With PBEsol, we obtain for α-Ge an atomic volume of 22.8 Å³/atom. Experiment gives it a volume of 22.64 Å³/atom (298 K, diffraction). Calculations on diamond (C) with PBE yield a VRH Poisson's ratio of 0.071, a Vickers hardness predicted by an empirical model of 78.46 GPa, a polycrystalline P-wave velocity of 17.93 km/s, a transverse acoustic velocity vT in polycrystalline form of 12.18 km/s and a θD^el of 2214 K. In the lab, C (Fd-3m) shows a Poisson's ratio of 0.0704 (cubic, 298 K, quasi-isotropic), a Vickers hardness of 10000 kgf/mm² (diamond, natural), a longitudinal speed of sound of 18.2 km/s (diamond, 298 K), a transverse speed of sound of 12.3 km/s (diamond, derived from measured elastic constants) and a Debye temperature of 1860 K (diamond, approximate value). Calculations on monoclinic GePb₅C₅Sn (space group Cm) (+2% biaxial strain parallel to (001)) with PBEsol yield a theoretical bandgap energy of 0.00 eV. Calculations on rhombohedral TiTa₆ (space group R3̄) with PET-OMat-S (machine-learned potential) (remark: without LO-TO splitting) yield a maximum zone-center phonon frequency (no LO-TO splitting) of 167 1/cm. Calculations on monoclinic Sn₄Ge₄SeTe₇ (space group Cm) with PET-MAD-S 1.6 (machine-learned potential) yield a lowest q = 0 optical phonon frequency ν_opt (minus sign if imaginary) of 36.60 1/cm. Calculations on trigonal S (space group P3₁21) with rSCAN (remark: without LO-TO splitting) yield a maximum zone-center phonon frequency (no LO-TO splitting) of 491 1/cm. In experiments on S (orthorhombic (rhombic), Fddd), the highest zone-centre phonon is 473 cm⁻¹ (polycrystal, 300 K, Raman-active Ag internal mode, Raman scattering). With PBE+U, we obtain for monoclinic Co₃InGaO₆ (space group Cm) an enthalpy of formation of -1.68 eV per atom. With MACE-MPA-0 (machine-learned potential), we obtain for orthorhombic Mn₂Fe₃Co₃ (space group Pmm2) a compression modulus of 135 GPa. With PBE0, we obtain for C3Ge2Si (space group P3m1) a theoretical bandgap energy of 3.25 eV. Calculations on rhombohedral ReSTe (space group R3m) with PBE+D3(BJ) (remark: without LO-TO splitting) yield a maximum zone-center phonon frequency (no LO-TO splitting) of 379 1/cm. With PBE, we obtain for rock-salt VN a density of states within about 0.2 eV of the Fermi energy of 0.868 states/eV per atom, an average vF of 4.288 10⁵ m/s, a polycrystalline shear modulus in the Voigt-Reuss-Hill approximation of 159.8 GPa, a Hill-averaged Young's modulus of 410.0 GPa, a C11 of 618.8 GPa and a C12 of 162.8 GPa. Measurements on it find a shear modulus of 142 GPa (NaCl type) and a Young's modulus of 357 GPa (NaCl type). Measurements on VN (Fm-3m) find a C12 of 135 GPa (film, line-focus acoustic microscopy). Measurements on VN (cubic, Fm-3m) find a C11 of 530 GPa (epitaxial single-crystal film on MgO(001), 1.2 um thick, SAW velocity directional variation). Calculations on tetragonal MoRuN (space group I4̄m2) with PBE yield a theoretical bandgap energy of 0.00 eV. With r2SCAN, we obtain for Na5MnO4 (space group Pmn21) a maximum local spin moment of 3.570 μB. Calculations on trigonal Li₂ZrF₆ (+1% biaxial strain in (0001), no Poisson relaxation) with RPBE (remark: doubtful) yield a hole effective mass mh* harmonically averaged over directions of 2.267 m₀. With GFN1-xTB (tight binding), we obtain for orthorhombic Ga₈PAs₆Sb (space group Pmm2) an atomic volume of 24.4 Å³/atom. With PBEsol, we obtain for monoclinic InScO₃ (space group C2/m) an atomic volume of 12.6 Å³/atom. With PBEsol, we obtain for orthorhombic W₂SeO₉ (space group Cmmm) (remark: doubtful) a density of states within about 0.4 eV of the Fermi energy of 0.210 states/eV per atom. Calculations on B2 TiCu (CsCl-type input structure) with PBEsol yield a density of states within about 0.2 eV of the Fermi energy of 1.852 states/eV per atom and an average vF of 2.038 10⁵ m/s. With PBE, we obtain for rhombohedral MgCdGe₂O₆ (space group R3) an enthalpy of formation of -1.74 eV per atom. Calculations on CaCdZnSb2 (space group P3m1) (-2% biaxial strain in the (0001) plane) with SevenNet-0 (machine-learned potential) yield an atomic volume of 27.9 Å³/atom. Calculations on monoclinic TiPtS₂Se₂ (space group Pm) with SevenNet-l3i5+D3(BJ) (machine-learned potential) yield a lowest q = 0 optical phonon frequency ν_opt (minus sign if imaginary) of 45.43 1/cm. Calculations on D022 NbAl3 (space group I4/mmm) with PBE yield a lowest q = 0 optical phonon frequency ν_opt (minus sign if imaginary) of 166.4 1/cm. Calculations on monoclinic HfTi₂NbN₄ (space group P2/m) (at 16 GPa) with PBEsol yield an atomic volume of 9.7 Å³/atom. With PBE, we obtain for Zr3NbTi4Si8 (space group Pmm2) (+1.6% biaxial strain in the (010) plane) a distance from Ti to its farthest first-shell neighbor of 3.036 Å and an out-of-plane strain normal to (010) of -1.586 %. Calculations on orthorhombic TiW (space group Cmmm) (strained +3.6% in shear between [010] and [100]) with PBE (remark: without LO-TO splitting) yield a maximum zone-center phonon frequency (no LO-TO splitting) of 229 1/cm. With r2SCAN, we obtain for Ruddlesden-Popper Sr₂ZrO₄ (space group I4/mmm) a crystal density of 5.051 g cm⁻³, an avg. NN distance rNN of 2.172 Å, a unit cell dimension a of 4.123 Å, a c lattice constant of 12.78 Å and an average of the 6 shortest interatomic distances from the Zr site of 2.077 Å. With GLLB-SC, we obtain for tetragonal scheelite NaO₄I (+3% biaxial strain in (001), no Poisson relaxation) an effective mass of electrons of 0.86 m₀. Calculations on rhombohedral InGaSSe (space group R3m) (+3% uniaxial deformation along [112̄0], cell otherwise fixed) with HSE06@PBE yield a theoretical Eg^dir of 1.229 eV. Calculations on trigonal Nb₂S₃Te (space group P3m1) with PBE+D3(BJ) yield an atomic volume of 20.2 Å³/atom. Calculations on a 2D form of WMoS₄ (biaxially strained in plane by +1.5%) with PET-OMAD-S (machine-learned potential) yield a lowest q = 0 optical phonon frequency ν_opt (minus sign if imaginary) of 139.1 1/cm. With PET-OMAD-S (machine-learned potential), we obtain for δ-Ni₃Sb (+1% uniaxial deformation along [001]) an atomic volume of 12.5 Å³/atom. Experimentally, unstrained Ni3Sb (Pmmn) has a volume of 13.02 Å³/atom (diffraction). Calculations on orthorhombic TiMoSi₂ (space group Pmm2) (-1.5% biaxial strain parallel to (001)) with r2SCAN yield a density of states within about 0.2 eV of the Fermi energy of 0.430 states/eV per atom, an average vF of 5.387 10⁵ m/s, a strain energy of 6.746 meV atom⁻¹ and an average in-plane stress (tensile positive) of -4.563 GPa.